Computed values

We ran SevenNet-l3i5 (machine-learned potential) on cubic TaWMoAl (F-43m) (remark: without LO-TO splitting) and found that its highest Γ-point phonon frequency is 285 cm-1. When TiNbB (P3m1) is calculated with DFT-PBEsol (remark: without LO-TO splitting), the highest Γ-point phonon frequency is 588 cm-1. When tetragonal ordered Mg0.5Hg0.5S (P-4m2) (-2% biaxial strain in the (001) plane) is calculated with DFT-PBEsol (remark: without LO-TO splitting), the highest Γ-point phonon frequency is 349 cm-1. We ran GFN1-xTB (tight binding) on α-Sn (Fd-3m) (-1% biaxial strain in the (001) plane) (remark: without LO-TO splitting) and found that its highest Γ-point phonon frequency is 218 cm-1. Experimentally, Sn (alpha-Sn, diamond structure, Fd-3m) has a highest zone-centre phonon of 197 cm⁻¹ (film, Raman spectroscopy). When cubic NbC (+2.4% uniaxial strain along [110], other dimensions held) is calculated with DFT (r2SCAN) (remark: without LO-TO splitting), the highest Γ-point phonon frequency is 512 cm-1. As measured, unstrained NbC (Fm-3m) has a zone-centre TO phonon of 17 THz (zone-centre optical mode, TO and LO not distinguished). When LuPdSb (F-43m) (on the lattice of LuNiSb) is calculated with DFT (LDA) (remark: without LO-TO splitting), the highest Γ-point phonon frequency is 217 cm-1. We ran PET-OMAD-S (machine-learned potential) on CaAuAs (F-43m) (remark: without LO-TO splitting) and found that its highest Γ-point phonon frequency is 209 cm-1. When cubic antiperovskite Sr3PbO is calculated with PET-OMAD-S (machine-learned potential) (remark: without LO-TO splitting), the highest Γ-point phonon frequency is 241 cm-1. We ran DFT (LDA) on trigonal ordered Cd0.5Hg0.5Se0.5Te0.5 (P3m1) (remark: without LO-TO splitting) and found that its highest Γ-point phonon frequency is 182 cm-1. We ran DFT-PBEsol on cubic KTaO3 (-2.4% biaxial strain in the (001) plane) (remark: without LO-TO splitting) and found that its highest Γ-point phonon frequency is 628 cm-1. When unstrained KTaO3 (Pm-3m) is measured, the highest zone-centre phonon is 546 cm⁻¹ (single crystal, 300 K, hyper-Raman scattering). When hexagonal TiB2 is calculated with DFT-PBEsol (remark: without LO-TO splitting), the highest Γ-point phonon frequency is 902 cm-1. We ran PET-MAD-S 1.6+D3(BJ) (machine-learned potential) on MgGeN2 (R-3m) (remark: without LO-TO splitting) and found that its highest Γ-point phonon frequency is 745 cm-1.